Computed values

TlRh6NdB2 (#225) / PBEsol / volume: 14.4 Å³/atom
Cs5SeI3 (P63cm) / r2SCAN+rVV10 / energy of formation: -1.56 eV/atom
Mn2TlF6 (#225) / r2SCAN / shear modulus: 37 GPa / Young's modulus: 97 GPa
K2CuCrF6 (Fm-3m) / r2SCAN / energy of formation: -2.75 eV/atom
Mn6Ge11O28 (#2) / r2SCAN+U (remark: the magnetic order is undecided) / net moment: 0.22 μB/atom
VMnO3F3 (#146) / r2SCAN+U / net moment: 0.38 μB/atom
AlKSiO4 (#82) / AFQMC on cohesion (with the RPA's size correction) / cohesive energy by AFQMC: 5.93 eV per atom / share of the cohesive energy that comes from correlation: 29 %
AcI3 (#176) / PBEsol / net moment: 0.00 μB/atom
Cs2Te (#141) / PBE / energy of formation: -0.93 eV/atom; vs measured: Cs2Te (Pnma): formation enthalpy = -1.254 eV per atom (at 298.15 K, by solution calorimetry)
Th(SO4)(TeO3) (P21/c) / r2SCAN / volume: 14.5 Å³/atom; vs measured: volume = 13.85 Å³/atom (100 K, diffraction)
LaNb2O6 (Cmmm) / r2SCAN (remark: the magnetic order is undecided) / net moment: 0.06 μB/atom
InLuSe2 (#166) / r2SCAN+rVV10 / volume: 26.9 Å³/atom